Relaxed structures from a DFT study of Pt on Ca's site in CaF2 (Fm-3m)

They can include metastable forms and reference structures, such as a clean host or a free molecule. Learned potentials proposed many of the starting structures, and made any amorphous part.

A periodic cell (Ca19F40Pt), relaxed in HSE06 with forces of up to 0.27 eV/Å left:
60
Lattice="-2.7192 5.4383 8.1575 8.1575 5.4383 2.7192 -8.1575 5.4383 -2.7192" pbc="T T T"
F -6.721 6.919 -1.238
Ca -2.809 2.836 -0.004
Ca -5.534 5.438 -0.032
Ca -2.809 8.041 -0.004
F -1.375 4.069 1.338
F -1.375 6.809 1.338
F -4.107 4.094 1.378
F 1.375 4.125 1.354
F -6.813 6.805 1.423
F -4.108 6.783 1.378
F 1.375 6.753 1.354
F -4.032 9.5 1.38
F -1.32 9.485 1.378
F 1.436 9.397 1.481
Ca 0.085 2.762 2.734
Ca -2.72 5.439 2.726
Ca 2.757 5.439 2.713
Pt 6.943 5.435 2.717
Ca 0.085 8.116 2.734
Ca -5.451 8.159 2.742
Ca -2.788 10.877 2.808
F -9.42 9.409 3.946
F -1.349 4.084 4.015
F -1.348 6.793 4.016
F -1.355 9.52 4.034
F -1.355 12.234 4.034
F 1.406 4.09 4.086
F -4.093 6.796 4.11
F 1.406 6.787 4.086
F 4.125 6.816 4.099
F 6.837 6.833 4.096
F -6.753 9.522 4.093
F -4.064 9.514 4.093
F 1.344 9.51 4.142
F -4.064 12.24 4.092
Ca -2.637 8.163 5.414
Ca -5.439 10.877 5.441
Ca -0.016 10.877 5.437
Ca -2.637 13.592 5.415
Ca -0.023 5.439 5.478
Ca 2.706 8.157 5.462
F -1.263 6.907 6.665
F -4.045 6.828 6.772
F 1.405 6.794 6.812
F -6.791 9.548 6.798
F -4.084 9.497 6.79
F 1.329 9.512 6.804
F 4.064 9.52 6.829
F -1.377 9.551 6.783
F -6.791 12.206 6.798
F -1.376 12.202 6.782
F 1.329 12.242 6.804
F -4.084 12.257 6.79
Ca -0.063 8.098 8.149
Ca -2.714 10.878 8.149
Ca 2.614 10.877 8.068
Ca -0.064 13.656 8.149
F 1.393 9.495 9.514
F 4.112 9.488 9.492
F 1.393 12.259 9.514

A periodic cell (Ca19F40Pt, charge -1, net moment 1 μB), relaxed in HSE06:
60
Lattice="-2.7192 5.4383 8.1575 8.1575 5.4383 2.7192 -8.1575 5.4383 -2.7192" pbc="T T T"
F -6.662 6.916 -1.243
Ca -5.476 5.436 -0.03
Ca 0 5.439 0.005
Ca -2.737 2.743 0.053
Ca -2.733 8.134 0.061
F -1.37 4.112 1.343
F -4.099 4.087 1.381
F 1.346 4.112 1.362
F 4.065 4.087 1.385
F -6.811 6.784 1.416
F -4.098 6.791 1.364
F -1.371 6.755 1.361
F 1.333 6.77 1.366
F 4.029 6.775 1.389
F -4.148 9.521 1.357
F -1.495 9.39 1.466
F 1.487 9.404 1.464
Ca -0.007 2.666 2.666
Ca -2.72 5.437 2.732
Ca 2.687 5.438 2.724
Ca -5.45 8.157 2.716
Ca -0.004 8.206 2.675
Ca -2.683 10.877 2.662
F -1.364 4.067 4.029
F -4.089 6.8 4.043
F -9.31 9.319 3.962
F 1.335 4.063 4.072
F -1.358 6.813 4.071
F 1.34 6.799 4.077
F 4.012 6.799 4.081
F -6.731 9.536 4.082
F -4.051 9.518 4.059
F -1.345 9.539 4.118
F 1.349 9.517 4.133
F -4.059 12.233 4.064
F -1.346 12.218 4.112
F 6.668 6.912 4.165
Ca 0.037 5.425 5.39
Ca -2.715 8.206 5.4
Ca 2.706 8.157 5.442
Ca -5.405 10.884 5.44
Ca -2.695 13.55 5.4
Ca -0.002 10.87 5.466
F -4.272 7.006 6.685
F 1.389 6.798 6.798
F -1.227 6.9 6.778
F -6.735 9.522 6.8
F -1.346 9.504 6.819
F 1.363 9.522 6.829
F 4.064 9.504 6.805
F -4.039 9.575 6.784
F -6.732 12.226 6.798
F -4.047 12.249 6.793
F -1.355 12.185 6.819
F 1.36 12.245 6.828
Pt -2.716 5.439 7.028
Ca 2.685 10.89 8.14
Ca 0.02 8.163 8.227
Ca 0.014 13.589 8.222
F 3.959 9.41 9.503

A periodic cell (Ca19F40Pt, charge -2), relaxed in HSE06 with forces of up to 0.17 eV/Å left:
60
Lattice="-2.7192 5.4383 8.1575 8.1575 5.4383 2.7192 -8.1575 5.4383 -2.7192" pbc="T T T"
F -4.026 4.109 -1.328
F -6.643 6.935 -1.201
Ca -2.758 2.727 0.022
Ca -5.481 5.432 -0.023
Ca -0.003 5.439 0.052
Ca -2.734 8.159 0.074
F -1.387 4.087 1.296
F -4.119 6.803 1.305
F -4.113 4.077 1.384
F 1.342 4.11 1.388
F 4.077 4.073 1.406
F -6.821 6.763 1.437
F -1.396 6.752 1.373
F 1.283 6.774 1.424
F -4.157 9.529 1.378
F 3.904 6.729 1.451
F -1.514 9.371 1.527
F 1.494 9.385 1.469
Ca -0.023 2.652 2.679
Ca -2.734 5.431 2.703
Ca -5.47 8.17 2.747
Ca -0.009 8.201 2.716
Ca -2.683 10.88 2.697
Ca 2.659 5.426 2.764
F -8.828 8.84 3.514
F -1.39 4.085 3.89
F -4.071 6.772 3.899
F 1.327 4.046 4.079
F -1.345 6.821 4.078
F 1.334 6.779 4.124
F 4.005 6.796 4.118
F -3.997 9.521 4.059
F 1.35 9.508 4.148
F -6.599 9.621 4.139
F -4.044 12.247 4.094
F -1.35 12.21 4.121
F 6.648 6.91 4.157
F -1.332 9.537 4.158
Ca -0.021 5.364 5.423
Ca -2.758 8.139 5.427
Ca -2.636 13.633 5.433
Ca 2.7 8.153 5.475
Ca -5.356 10.914 5.472
Ca -0.015 10.866 5.506
F -4.721 7.458 6.244
F 1.378 6.838 6.824
F -1.325 9.406 6.845
F 4.049 9.489 6.814
F -3.972 9.721 6.805
F -6.719 12.23 6.801
F 1.368 12.241 6.846
F -4.038 12.363 6.823
Pt -2.702 5.434 6.925
F -1.241 6.807 6.85
F 1.372 9.544 6.853
F -1.381 12.044 6.901
Ca 0.032 8.158 8.243
Ca 2.747 10.947 8.161
Ca 0.029 13.585 8.212
F 3.983 9.511 9.576

A periodic cell (Ca19F40Pt, charge -3, net moment 1 μB), relaxed in HSE06 with forces of up to 0.14 eV/Å left:
60
Lattice="-2.7192 5.4383 8.1575 8.1575 5.4383 2.7192 -8.1575 5.4383 -2.7192" pbc="T T T"
Pt -7.429 5.918 -1.963
F -5.655 7.921 -0.184
Ca -2.764 2.698 -0.039
Ca -5.44 5.575 -0.018
Ca -2.775 8.196 -0.05
F -1.446 4.175 1.222
F -4.15 4.054 1.309
F 1.189 4.148 1.291
F -1.369 6.799 1.262
F 1.311 6.765 1.345
F -3.995 6.747 1.393
F 3.993 6.792 1.367
F -4.127 9.556 1.363
F 1.485 9.341 1.491
F -1.542 9.379 1.462
F -6.861 6.668 1.557
Ca -2.716 5.376 2.65
Ca -5.451 8.123 2.609
Ca 0.095 2.588 2.692
Ca 2.621 5.335 2.683
Ca -0.059 8.167 2.678
Ca -2.694 10.871 2.687
F -1.434 6.736 3.929
F -9.386 9.365 3.901
F -1.387 4.026 3.969
F 3.896 6.747 4.021
F -4.106 6.763 4.017
F 1.256 6.776 4.04
F -4.063 9.479 4.018
F -4.053 12.225 4.023
F 1.266 4.103 4.142
F -6.734 9.457 4.06
F -1.38 9.473 4.125
F 1.309 9.47 4.126
F -1.352 12.157 4.186
F 6.407 7.121 4.359
Ca -0.05 5.426 5.443
Ca -2.752 8.111 5.427
Ca 2.67 8.119 5.396
Ca -5.397 10.83 5.37
Ca -2.71 13.602 5.424
Ca -0.033 10.793 5.512
F -1.108 7.074 6.445
F -4.219 6.898 6.677
F -4.081 9.521 6.721
F 4.062 9.5 6.708
F -6.614 12.168 6.692
F -4.022 12.188 6.715
F 1.447 6.712 6.751
F 1.347 9.443 6.819
F -6.761 9.52 6.754
F -1.412 9.563 6.83
F -1.347 12.21 6.835
F 1.358 12.195 6.855
Ca -2.768 10.892 8.11
Ca -0.009 13.605 8.14
Ca 2.742 10.864 8.169
Ca -0.069 8.056 8.281
F 3.945 9.363 9.353
F 1.333 9.6 9.458

A periodic cell (Ca19F40Pt, charge -4), relaxed in HSE06:
60
Lattice="-2.7192 5.4383 8.1575 8.1575 5.4383 2.7192 -8.1575 5.4383 -2.7192" pbc="T T T"
Pt -7.446 6.131 -1.962
Ca -5.516 5.555 -0.102
F -5.573 7.995 -0.105
Ca -2.822 8.194 -0.053
Ca -2.762 2.697 -0.043
F -1.472 4.21 1.183
F -1.39 6.825 1.236
F -4.173 4.034 1.294
F 1.181 4.151 1.315
F 1.27 6.683 1.314
F -4 6.717 1.378
F 3.983 6.798 1.359
F -1.532 9.386 1.437
F -4.106 9.571 1.388
F -6.861 6.669 1.557
F 1.792 9.035 1.804
Ca -2.736 5.36 2.629
Ca -5.451 8.113 2.562
Ca 0.099 2.57 2.657
Ca 2.605 5.331 2.68
Ca -0.044 8.178 2.671
Ca -2.67 10.866 2.695
F -1.462 6.725 3.893
F -9.406 9.384 3.912
F -1.398 4.028 3.969
F 3.857 6.724 4.006
F -4.122 6.758 3.998
F 1.23 6.766 4.019
F -6.733 9.426 4.041
F -4.062 9.465 4.011
F -4.029 12.225 4.015
F 1.258 4.109 4.147
F -1.407 9.466 4.122
F 1.248 9.466 4.234
F -1.349 12.139 4.227
F 6.262 7.246 4.499
Ca -0.045 5.417 5.441
Ca -2.745 8.093 5.434
Ca 2.661 8.113 5.377
Ca -5.385 10.832 5.352
Ca -2.707 13.603 5.416
Ca -0.031 10.797 5.531
F -0.977 7.174 6.329
F -4.254 6.889 6.639
F 1.501 6.659 6.699
F -6.656 9.535 6.71
F -4.042 9.512 6.697
F 4.055 9.497 6.701
F -6.615 12.195 6.657
F -4.022 12.18 6.695
F -1.41 9.594 6.84
F -1.354 12.241 6.842
F 1.354 9.425 6.862
F 1.349 12.184 6.858
Ca -2.777 10.891 8.105
Ca 2.723 10.849 8.155
Ca -0.011 13.626 8.161
Ca -0.131 8.059 8.305
F 3.934 9.348 9.345
F 1.332 9.63 9.472

A periodic cell (Ca19F40Pt, charge +4), relaxed in DD-RSH-CAM with forces of up to 0.10 eV/Å left:
60
Lattice="-2.7192 5.4383 8.1575 8.1575 5.4383 2.7192 -8.1575 5.4383 -2.7192" pbc="T T T"
F -7.078 6.55 -1.6
F -4.264 4.068 -1.311
F -4.266 6.81 -1.311
Ca -2.84 2.863 0.03
Ca -0.013 5.439 0
Ca -2.839 8.013 0.03
Ca -5.386 5.438 0.15
F -1.125 9.765 1.088
F 1.085 9.768 1.117
F -6.825 6.825 1.234
F -3.966 9.491 1.345
F -1.365 4.022 1.426
F 1.414 4.024 1.352
F -1.366 6.853 1.427
F 1.413 6.854 1.351
F -4.086 4.108 1.458
F -4.086 6.77 1.458
Ca 2.818 5.44 2.702
Pt 8.147 5.438 2.72
Ca -5.451 8.159 2.72
Ca 0.016 2.865 2.826
Ca -2.714 5.439 2.832
Ca 0.017 8.013 2.825
Ca -2.882 10.877 2.784
F 7.028 6.543 3.809
F -1.422 9.506 3.904
F -1.422 12.249 3.905
F 1.332 9.492 3.953
F 1.444 4.108 4.072
F 1.443 6.77 4.072
F 4.191 6.825 4.065
F -6.936 9.491 4.092
F -4.19 9.546 4.085
F -4.19 12.209 4.085
F -4.078 6.825 4.204
F -1.324 4.068 4.253
F -1.325 6.81 4.253
F -9.769 9.772 4.348
Ca -2.762 8.303 5.331
Ca -0.032 10.877 5.325
Ca -2.763 13.453 5.332
Ca 0.136 5.439 5.374
Ca 2.705 8.157 5.438
Ca -5.565 10.877 5.456
F -1.382 9.463 6.731
F 1.339 9.546 6.7
F 1.339 12.208 6.699
F -1.381 12.293 6.731
F 1.22 6.825 6.812
F -4.159 9.461 6.806
F -4.159 12.292 6.806
F 4.078 9.491 6.923
F -3.825 6.545 7.039
F -1.617 6.549 7.068
Ca 2.639 10.878 8.007
Ca 0.092 8.302 8.127
Ca 0.093 13.452 8.128
F 1.52 9.506 9.468
F 1.52 12.248 9.468
F 4.337 9.767 9.758

A periodic cell (Ca19F40Pt, charge +3, net moment 1 μB), relaxed in DD-RSH-CAM with forces of up to 0.16 eV/Å left:
60
Lattice="-2.7192 5.4383 8.1575 8.1575 5.4383 2.7192 -8.1575 5.4383 -2.7192" pbc="T T T"
F -7.041 6.602 -1.694
F -4.256 4.07 -1.306
F -4.232 6.816 -1.303
Ca -2.824 2.833 0.031
Ca -0.009 5.444 0.003
Ca -5.377 5.458 0.134
Ca -2.791 8.076 0.07
F 0.992 9.736 1.143
F -6.802 6.841 1.237
F 1.417 6.862 1.342
F -1.356 9.495 1.328
F -1.37 3.959 1.428
F 1.409 4.027 1.373
F -4.078 4.106 1.444
F -1.363 6.731 1.392
F -4.084 9.493 1.353
F -4.079 6.783 1.469
Ca 2.783 5.442 2.714
Ca -5.456 8.183 2.735
Ca -2.808 10.805 2.745
Ca 0.019 2.859 2.836
Ca -2.716 5.436 2.827
Ca -0.041 8.086 2.753
F 6.982 6.419 3.859
F 1.349 9.513 3.943
F -1.395 12.249 3.917
F -1.392 9.514 4.042
F 1.387 4.136 4.099
F -1.347 6.813 4.13
F 1.409 6.809 4.059
F 4.185 6.811 4.064
F -6.921 9.516 4.098
F -4.148 9.518 4.102
F -4.126 12.19 4.062
F -1.342 4.077 4.243
F -4.086 6.814 4.218
F -9.711 9.905 4.296
Ca -0.021 10.89 5.336
Ca -2.756 13.466 5.326
Ca 0.075 5.516 5.412
Ca 2.718 8.143 5.426
Ca -2.705 8.245 5.407
Ca -5.521 10.888 5.448
F 1.342 9.544 6.695
F 1.34 12.22 6.719
F -1.367 12.364 6.734
F -1.394 6.818 6.849
F 1.338 6.834 6.809
F -4.156 9.468 6.821
F -1.374 9.585 6.774
F -4.145 12.302 6.791
F 4.065 9.485 6.927
F -3.731 6.598 7.015
Ca 2.641 10.87 8.03
Ca 0.061 8.255 8.101
Ca 0.084 13.494 8.131
Pt -2.722 5.449 8.153
F 1.498 9.514 9.468
F 1.517 12.258 9.468
F 4.31 9.732 9.859

A periodic cell (Ca19F40Pt, charge +2), relaxed in DD-RSH-CAM:
60
Lattice="-2.7192 5.4383 8.1575 8.1575 5.4383 2.7192 -8.1575 5.4383 -2.7192" pbc="T T T"
F -4.26 4.058 -1.304
F -4.226 6.796 -1.305
Ca -2.808 2.79 0.021
Ca -0.013 5.439 0
Ca -5.395 5.448 0.109
Ca -2.807 8.065 0.094
F 1.168 1.208 0.891
F -6.804 6.834 1.23
F 0.866 9.658 1.18
F -1.38 6.589 1.339
F 1.412 6.85 1.332
F -4.211 9.498 1.329
F -1.384 3.87 1.417
F 1.394 4.021 1.384
F -4.079 4.086 1.42
F -4.116 6.762 1.47
F -1.669 9.166 1.63
Ca 2.743 5.434 2.706
Pt 8.145 5.438 2.718
Ca -0.088 8.082 2.745
Ca -5.468 8.188 2.741
Ca -2.8 10.746 2.74
Ca 0.007 2.836 2.827
Ca -2.732 5.418 2.8
F 6.922 6.273 3.917
F 1.36 9.513 3.944
F -1.38 12.246 3.942
F -1.391 6.773 4.012
F 1.33 4.129 4.104
F 1.404 6.813 4.052
F 4.167 6.797 4.052
F -6.912 9.518 4.106
F -4.15 9.503 4.105
F -1.355 9.543 4.146
F -4.076 12.187 4.053
F -1.366 4.07 4.216
F -4.105 6.803 4.214
F -9.666 10.042 4.24
Ca -2.753 13.48 5.331
Ca 0.054 5.57 5.417
Ca 2.723 8.127 5.417
Ca -2.658 8.234 5.412
Ca -0.014 10.898 5.357
Ca -5.489 10.882 5.451
F -1.076 7.151 6.527
F 1.37 9.553 6.687
F 1.333 12.23 6.738
F -1.362 12.446 6.741
F 1.465 6.818 6.828
F -4.158 9.465 6.825
F -1.366 9.727 6.819
F -4.139 12.294 6.773
F 4.059 9.482 6.927
F -3.611 6.657 6.978
F -3.913 15.107 7.265
Ca 2.649 10.868 8.048
Ca 0.062 8.251 8.063
Ca 0.062 13.526 8.136
F 1.48 9.52 9.462
F 1.515 12.258 9.461

A periodic cell (Ca19F40Pt, charge +1, net moment 1 μB), relaxed in DD-RSH-CAM:
60
Lattice="-2.7192 5.4383 8.1575 8.1575 5.4383 2.7192 -8.1575 5.4383 -2.7192" pbc="T T T"
F -6.941 6.591 -1.727
F -4.119 4.064 -1.339
F -4.204 6.792 -1.333
Ca -2.732 2.721 -0.034
Ca -5.445 5.38 0.022
Ca -0.013 5.439 0
Ca -2.798 8.091 0.079
F -6.813 6.807 1.24
F -1.396 6.621 1.323
F 1.363 6.749 1.342
F -4.189 9.494 1.349
F -1.37 3.89 1.403
F 1.393 3.976 1.387
F -4.073 4.06 1.384
F -4.131 6.752 1.396
F 1.243 9.475 1.371
F -1.592 9.222 1.589
Ca 2.736 5.424 2.711
Pt 8.146 5.44 2.719
Ca -0.04 8.111 2.739
Ca -5.48 8.165 2.725
Ca -2.774 10.766 2.733
Ca 0.006 2.787 2.794
Ca -2.742 5.422 2.75
F 6.885 6.385 3.874
F -1.381 6.773 4.002
F -1.38 12.248 3.965
F 1.319 4.106 4.092
F -4.106 6.803 4.084
F 1.405 6.808 4.066
F 4.163 6.788 4.068
F -6.909 9.527 4.09
F -4.15 9.508 4.091
F 1.36 9.513 4.073
F -4.065 12.21 4.066
F -1.365 4.067 4.192
F -1.364 9.542 4.155
F -9.631 9.929 4.283
Ca 0.028 5.549 5.424
Ca -2.705 8.205 5.419
Ca 2.734 8.151 5.432
Ca -5.482 10.892 5.446
Ca -0.003 10.893 5.407
Ca -2.751 13.529 5.363
F -1.153 7.093 6.568
F -3.989 6.84 6.786
F 1.443 6.822 6.808
F -4.109 9.567 6.815
F 1.385 9.564 6.761
F -1.35 9.695 6.834
F -4.138 12.34 6.771
F 1.328 12.256 6.773
F -1.376 12.425 6.754
F 4.068 9.509 6.917
Ca 0.052 8.225 8.078
Ca 2.699 10.937 8.135
Ca -0.013 13.595 8.191
F 1.458 9.524 9.491
F 1.373 12.252 9.497
F 4.195 9.725 9.886

A periodic cell (Ca19F40Pt), relaxed in DD-RSH-CAM with forces of up to 0.24 eV/Å left:
60
Lattice="-2.7192 5.4383 8.1575 8.1575 5.4383 2.7192 -8.1575 5.4383 -2.7192" pbc="T T T"
F -6.692 6.942 -1.214
Ca -2.808 2.841 -0.004
Ca -5.529 5.439 -0.022
Ca -2.807 8.037 -0.004
F -1.381 4.07 1.335
F -1.381 6.808 1.335
F -4.109 4.093 1.377
F 1.368 4.125 1.353
F -6.821 6.806 1.429
F -4.109 6.784 1.377
F 1.368 6.752 1.353
F -4.036 9.503 1.376
F -1.33 9.502 1.365
F 1.466 9.373 1.505
Ca 0.073 2.759 2.731
Ca -2.72 5.439 2.729
Ca 2.744 5.439 2.708
Pt 6.932 5.438 2.718
Ca 0.073 8.119 2.731
Ca -5.454 8.158 2.743
Ca -2.791 10.877 2.813
F -9.387 9.386 3.922
F -1.353 4.085 4.01
F -1.354 6.792 4.01
F -1.364 9.52 4.039
F -1.363 12.234 4.039
F 1.402 4.086 4.082
F -4.096 6.796 4.108
F 1.401 6.791 4.082
F 4.121 6.813 4.095
F 6.827 6.814 4.082
F -6.742 9.522 4.092
F -4.062 9.516 4.092
F 1.337 9.51 4.149
F -4.062 12.239 4.091
Ca -2.645 8.161 5.418
Ca -5.439 10.877 5.442
Ca -0.021 10.877 5.439
Ca -2.645 13.594 5.417
Ca -0.013 5.439 5.471
Ca 2.704 8.158 5.462
F -1.23 6.929 6.641
F -4.05 6.81 6.787
F 1.416 6.794 6.811
F -6.783 9.548 6.799
F -4.086 9.497 6.792
F 1.329 9.515 6.808
F 4.061 9.52 6.827
F -1.382 9.554 6.783
F -6.783 12.206 6.799
F -1.382 12.2 6.783
F 1.329 12.239 6.808
F -4.085 12.257 6.792
Ca -0.053 8.108 8.149
Ca -2.713 10.877 8.149
Ca 2.619 10.877 8.059
Ca -0.053 13.646 8.149
F 1.396 9.502 9.518
F 4.108 9.506 9.506
F 1.396 12.253 9.518

A periodic cell (Ca19F40Pt, charge -1, net moment 1 μB), relaxed in DD-RSH-CAM with forces of up to 0.13 eV/Å left:
60
Lattice="-2.7192 5.4383 8.1575 8.1575 5.4383 2.7192 -8.1575 5.4383 -2.7192" pbc="T T T"
F -6.643 6.936 -1.221
Ca -2.739 2.743 0.047
Ca -5.473 5.437 -0.019
Ca 0 5.439 -0.001
Ca -2.736 8.136 0.049
F -1.368 4.117 1.34
F -4.095 4.09 1.377
F 1.339 4.115 1.359
F 4.052 4.089 1.376
F -6.809 6.786 1.425
F -4.095 6.79 1.363
F -1.37 6.751 1.352
F 1.332 6.767 1.361
F 4.033 6.775 1.382
F -4.156 9.519 1.352
F -1.514 9.371 1.486
F 1.509 9.384 1.489
Ca -0.007 2.672 2.678
Ca -2.716 5.438 2.734
Ca 2.689 5.437 2.718
Ca -5.451 8.158 2.716
Ca -0.005 8.2 2.683
Ca -2.695 10.876 2.665
F -1.36 4.07 4.037
F -4.089 6.801 4.043
F -9.324 9.336 3.974
F 1.331 4.07 4.071
F -1.355 6.811 4.066
F 1.335 6.797 4.073
F 4.004 6.799 4.073
F -6.735 9.533 4.078
F -4.05 9.517 4.059
F -1.346 9.54 4.123
F 1.349 9.518 4.142
F -4.056 12.231 4.064
F -1.348 12.218 4.118
F 6.648 6.933 4.19
Ca 0.042 5.431 5.4
Ca -2.71 8.206 5.401
Ca 2.708 8.156 5.438
Ca -5.41 10.878 5.435
Ca -2.698 13.549 5.401
Ca -0.002 10.875 5.462
F -4.26 6.989 6.694
F 1.403 6.799 6.795
F -1.206 6.922 6.752
F -6.73 9.525 6.799
F -1.345 9.519 6.819
F 1.363 9.525 6.828
F 4.066 9.504 6.793
F -4.04 9.564 6.78
F -6.729 12.222 6.795
F -4.047 12.232 6.787
F -1.351 12.196 6.821
F 1.362 12.239 6.831
Pt -2.717 5.439 7.035
Ca 2.687 10.885 8.137
Ca 0.02 8.162 8.217
Ca 0.021 13.588 8.216
F 3.937 9.388 9.473

A periodic cell (Ca19F40Pt, charge -2), relaxed in DD-RSH-CAM with forces of up to 0.13 eV/Å left:
60
Lattice="-2.7192 5.4383 8.1575 8.1575 5.4383 2.7192 -8.1575 5.4383 -2.7192" pbc="T T T"
F -4.017 4.115 -1.332
F -6.625 6.948 -1.179
Ca -2.765 2.733 0.022
Ca -5.47 5.43 -0.01
Ca -0.002 5.44 0.046
Ca -2.731 8.163 0.058
F -1.387 4.095 1.292
F -4.113 6.803 1.305
F -4.11 4.083 1.383
F 1.332 4.104 1.382
F 4.071 4.075 1.398
F 3.907 6.732 1.441
F -6.816 6.759 1.446
F -1.394 6.751 1.362
F 1.279 6.769 1.419
F -4.165 9.529 1.368
F -1.532 9.357 1.544
F 1.517 9.362 1.504
Ca -0.023 2.659 2.692
Ca -2.726 5.436 2.704
Ca -5.469 8.168 2.743
Ca -0.012 8.192 2.723
Ca -2.696 10.879 2.704
Ca 2.652 5.423 2.754
F -8.844 8.857 3.533
F -1.383 4.083 3.9
F -4.073 6.776 3.904
F 1.321 4.045 4.08
F -1.345 6.819 4.074
F 1.326 6.777 4.121
F 3.992 6.794 4.107
F -3.997 9.518 4.054
F -6.603 9.618 4.124
F -4.043 12.247 4.089
F -1.349 12.208 4.132
F 6.625 6.933 4.191
F -1.332 9.537 4.164
F 1.347 9.506 4.162
Ca -0.012 5.367 5.422
Ca -2.757 8.15 5.421
Ca -2.637 13.622 5.424
Ca 2.702 8.152 5.471
Ca -5.357 10.911 5.465
Ca -0.014 10.866 5.506
F -4.709 7.447 6.26
F -1.236 6.803 6.831
F 1.384 6.837 6.823
F -1.326 9.406 6.844
F 4.053 9.491 6.805
F -3.972 9.717 6.789
F -6.714 12.227 6.794
F 1.37 12.241 6.849
F -4.034 12.363 6.814
F 1.374 9.544 6.853
F -1.37 12.051 6.897
Pt -2.705 5.436 6.962
Ca 0.03 8.156 8.232
Ca 2.74 10.947 8.151
Ca 0.038 13.578 8.209
F 3.977 9.516 9.551

A periodic cell (Ca19F40Pt, charge -3, net moment 1 μB), relaxed in DD-RSH-CAM:
60
Lattice="-2.7192 5.4383 8.1575 8.1575 5.4383 2.7192 -8.1575 5.4383 -2.7192" pbc="T T T"
Pt -7.458 5.852 -1.991
F -5.667 7.902 -0.198
Ca -2.764 2.705 -0.035
Ca -5.433 5.575 -0.008
Ca -2.787 8.193 -0.046
F -1.457 4.187 1.209
F -4.156 4.061 1.305
F 1.186 4.14 1.301
F -1.372 6.799 1.256
F -4.001 6.749 1.386
F 1.306 6.753 1.352
F 3.985 6.795 1.367
F -4.143 9.557 1.361
F 1.505 9.319 1.513
F -1.574 9.352 1.491
F -6.854 6.672 1.562
Ca -2.716 5.38 2.647
Ca -5.45 8.126 2.61
Ca 0.094 2.599 2.708
Ca 2.622 5.338 2.683
Ca -0.057 8.16 2.686
Ca -2.699 10.876 2.689
F -1.434 6.738 3.923
F -9.357 9.341 3.869
F -1.385 4.028 3.956
F 3.887 6.749 4.022
F -4.107 6.766 4.006
F 1.255 6.773 4.043
F -4.055 9.483 4.018
F -4.045 12.223 4.025
F 1.268 4.099 4.141
F -6.718 9.453 4.064
F -1.38 9.479 4.133
F 1.311 9.469 4.141
F -1.346 12.159 4.195
F 6.377 7.161 4.402
Ca -0.036 5.431 5.442
Ca -2.743 8.118 5.425
Ca 2.672 8.118 5.397
Ca -5.397 10.834 5.377
Ca -2.707 13.595 5.417
Ca -0.03 10.796 5.511
F -1.057 7.118 6.413
F -4.247 6.923 6.645
F -4.071 9.527 6.714
F 4.063 9.502 6.7
F -6.614 12.173 6.697
F -4.017 12.182 6.71
F 1.465 6.709 6.752
F 1.35 9.443 6.83
F -6.749 9.52 6.757
F -1.404 9.574 6.838
F -1.346 12.206 6.843
F 1.357 12.194 6.859
Ca -2.766 10.89 8.114
Ca -0.008 13.601 8.142
Ca 2.732 10.863 8.164
Ca -0.062 8.072 8.282
F 3.924 9.343 9.333
F 1.32 9.6 9.461

A periodic cell (Ca19F40Pt, charge -4), relaxed in DD-RSH-CAM:
60
Lattice="-2.7192 5.4383 8.1575 8.1575 5.4383 2.7192 -8.1575 5.4383 -2.7192" pbc="T T T"
Pt -7.452 6.125 -1.971
Ca -5.502 5.543 -0.086
F -5.58 7.98 -0.111
Ca -2.765 2.704 -0.04
Ca -2.836 8.184 -0.046
F -1.486 4.221 1.17
F -1.391 6.811 1.23
F -4.171 4.038 1.301
F 1.178 4.152 1.326
F 1.259 6.678 1.319
F -4.006 6.717 1.372
F 3.975 6.793 1.368
F -4.126 9.576 1.381
F -1.581 9.344 1.482
F -6.859 6.672 1.561
F 1.819 9.011 1.832
Ca -2.736 5.373 2.626
Ca -5.448 8.117 2.564
Ca 0.088 2.589 2.678
Ca 2.601 5.337 2.681
Ca -0.04 8.172 2.678
Ca -2.681 10.868 2.704
F -1.461 6.729 3.89
F -9.36 9.344 3.866
F -1.407 4.038 3.96
F 3.851 6.728 4.006
F -4.122 6.754 3.983
F 1.233 6.763 4.019
F -6.72 9.425 4.046
F -4.054 9.472 4.011
F -4.025 12.226 4.019
F 1.259 4.107 4.147
F -1.398 9.478 4.132
F -1.347 12.142 4.234
F 1.243 9.459 4.252
F 6.242 7.266 4.522
Ca -0.029 5.425 5.439
Ca -2.738 8.109 5.425
Ca 2.664 8.111 5.378
Ca -5.374 10.827 5.357
Ca -2.706 13.59 5.414
Ca -0.034 10.804 5.533
F -0.941 7.206 6.3
F -4.292 6.929 6.594
F 1.526 6.646 6.689
F -6.643 9.533 6.709
F -4.027 9.521 6.695
F 4.058 9.499 6.694
F -6.614 12.198 6.652
F -4.014 12.169 6.69
F 1.359 9.43 6.862
F -1.4 9.604 6.851
F -1.353 12.232 6.852
F 1.342 12.178 6.86
Ca -2.774 10.89 8.105
Ca 2.712 10.853 8.146
Ca -0.002 13.616 8.169
Ca -0.12 8.085 8.299
F 3.897 9.319 9.313
F 1.324 9.631 9.476
